First-principles data

1. IrCo4Al7 (Pmmm): r2SCAN DOS near E_F (about ±0.4 eV) 0.567 states/eV per atom
2. Mg2PtAg (P4/mmm): PBEsol unit-cell edge length a 3.057 angstrom, c-axis lattice parameter 7.080 angstrom, crystal density 8.822 g/cm3, average nearest-neighbor distance ⟨d_NN⟩ 2.754 angstrom, shortest Mg–X distance (X in the first shell) 2.712 angstrom, maximum distance from Mg to its first-shell neighbors 3.276 angstrom
3. MgZn2O3 (Cm): vdW-DF-C09 E_form -2.05 eV atom⁻¹
4. SnGe2Si3N8 (Pm), under biaxial strain of +3.6% in the (001) plane: PBEsol (remark: doubtful) orientationally averaged effective hole mass (harmonic average) 1.436 mₑ, ΔE vs. the undeformed cell 23.13 meV atom⁻¹
5. CuBr-IV (P4/nmm): r²SCAN+rVV10 (remark: without LO-TO splitting) maximum zone-center phonon frequency (no LO-TO splitting) 171 cm⁻¹ [measured: CuBr (F-43m): highest zone-centre phonon 135 cm⁻¹ (77 K, inelastic neutron scattering)]
6. CoNi3GeSi3 (Pm), under biaxial strain of -2.4% in the (001) plane: LDA cell volume per atom 11.5 Å³/atom
7. PbSe (Cmcm): HSE06 calculated smallest direct gap 1.294 eV [measured: PbSe (rocksalt, Fm-3m): smallest direct gap 0.29 eV (300 K)]
8. Ca2FeH6 (Fm-3m): PBE Poisson's ratio (Hill) 0.204, polycrystalline longitudinal sound velocity 6.603 km/s, speed of sound (shear waves, polycrystal) 4.028 km/s, θ_D from the mean sound velocity 622.7 K